strontium titanate (SrTiO3) (I4/m, No. 87) was studied in DFT (PBEsol), where its volume equals 13.9 Å³/atom. When SrTiO3 (Pm-3m) is measured, the volume is 11.91 Å³/atom (diffraction).
BiCuTe3 (Cmc21, No. 36) was studied in DFT (LDA), where its volume equals 31.0 Å³/atom.
Within DFT (PBEsol), Ca2Sb2Zn (C2/m, No. 12) ((010) biaxial strain, ε = +1%) is found to have a volume of 26.6 Å³/atom.
Within hybrid DFT (HSE06), wurtzite-stannite CdCu2S4Si (pressure: 5 GPa) is found to have a volume of 18.3 Å³/atom. Experiment gives CdCu2S4Si (Pmn21) at ambient pressure a volume of 19.24 Å³/atom (diffraction).
Within r²SCAN+D3(BJ)-ATM, SC16 GaAs (Pa-3) (+0.8% biaxial strain in the (001) plane) is found to have a volume of 21.0 Å³/atom. When unstrained GaAs (F-43m) is measured, the volume is 22.59 Å³/atom (diffraction).
CuPd2Pt (P4/mmm, No. 123) was studied in DFT (LDA), where its volume equals 13.6 Å³/atom.
ThSi2-type yttrium disilicide (I41/amd, No. 141) was studied in DFT (PBEsol), where its volume equals 18.7 Å³/atom. In the lab, YSi2 (P6/mmm) shows a volume of 17.53 Å³/atom (diffraction).
Within DFT (PBEsol), ordered GaSb0.5As0.5 (Cm, No. 8) is found to have a volume of 25.6 Å³/atom.
Ga5NiU (P4/mmm, No. 123) was studied in DFT (PBEsol) (remark: not the ground state), where its volume equals 16.7 Å³/atom. In the lab, Ga5NiU (P4/mmm) shows a volume of 17.32 Å³/atom (diffraction).
Within DFT (r2SCAN), Ca2PtRhSi2 (P21/m, No. 11) ((001) biaxial strain, ε = -1.5%) is found to have a volume of 19.4 Å³/atom.
Cr3Si-type Mo3Pt (pressure: 10 GPa) was studied in LAK, where its volume equals 15.5 Å³/atom. Measurements on Mo3Pt (Pm-3n) at ambient pressure find a volume of 15.50 Å³/atom (diffraction).
A15 niobium-tin (Pm-3n, No. 223) ((001) biaxial strain, ε = +2%) was studied in DFT (PBEsol), where its volume equals 18.5 Å³/atom. In experiments on unstrained Nb3Sn (Pm-3n), the volume is 18.64 Å³/atom (diffraction).